DFT results

[hybrid DFT (HSE06)] ordered InAs0.875Sb0.125 (P-4m2): computed direct band gap = 0.312 eV
[GLLB-SC] Th3P4-type hafnium(IV) nitride: conduction-band effective mass = 0.43 mₑ
[DFT (PBEsol)] Pb2BeSTe2 (I4/mmm): volume per atom = 28.8 Å3/atom
[DFT (PBEsol)] Cr2FeN (P6_3/mmc): C33 = 576.6 GPa, C44 = 110.2 GPa, Voigt-Reuss-Hill Poisson ratio ν_VRH = 0.297, aggregate compressional wave velocity VP = 7.998 km s⁻¹, polycrystalline transverse sound velocity = 4.299 km s⁻¹, elastic Debye temperature θD = 676.6 K
[GAM] gamma′-tetracobalt nitride: average DOS within approximately ±0.2 eV of the Fermi level = 1.317 states/eV per atom, electron spin polarization in an energy window around EF = -87.27 %, largest local spin magnetic moment μ_spin = 2.021 μ_B; vs lab value: Co4N (Pm-3m): ordered moment 1.75 μB (film, for Co, 17 K, polarised neutron reflectivity at 0.5 T)
[DFT (PBEsol)] Rh2NiCuAl4 (Amm2), at 20 GPa: average DOS within approximately ±0.2 eV of the Fermi level = 0.349 states/eV per atom
[DFT (PBEsol)] NaAuTe2 (C2/m): density ρ = 6.311 g/cc, average nearest-neighbor distance = 2.815 Å, unit-cell parameter a = 10.29 Å, b-axis length = 4.088 Å, cell parameter along the c axis = 6.822 Å, conventional unit-cell parameter β = 119.4 deg
[DFT (r2SCAN)] In3Ga3N3PAs2 (P1), at 1.5 GPa: volume per atom = 18.3 Å3/atom
[DFT (PBEsol)] V2W2Mo3 (C2/m): volume per atom = 14.8 Å3/atom
[MS-B86bl] Ga2Al4AsSb5 (Pmm2): computed band gap = 0.74 eV
[DFT (r2SCAN)] La2PdAs2 (P6_3/mmc), at 1.5 GPa: volume per atom = 25.0 Å3/atom
[DFT (PBEsol)] BaZn2Bi2 (P-3m1) (remark: doubtful: the cell is unstable against strain in DFT): C11 = 69.90 GPa, C12 = 25.50 GPa, C13 = 26.48 GPa, C33 = 62.05 GPa, C44 = -18.64 GPa
[DFT (r2SCAN)] BaTi2GaO6 (Cm): formation energy per atom = -2.84 eV/atom
[LDA+U+SOC] LuPtSi (I4_1md): average DOS within approximately ±0.2 eV of the Fermi level = 0.541 states/eV per atom
[SevenNet-0 (machine-learned potential)] K2FeFCl4 (P4/mmm) (remark: not the ground state; without LO-TO splitting): ω_max(Γ) = 347 cm⁻¹
[DFT (PBEsol)] Sr2Cu2CdO2Se2 (I4/mmm), on the lattice of Sr2Cu2ZnO2Se2: average nearest-neighbor distance = 2.351 Å, average nearest-neighbor distance at the 4-coordinate Cd site = 2.019 Å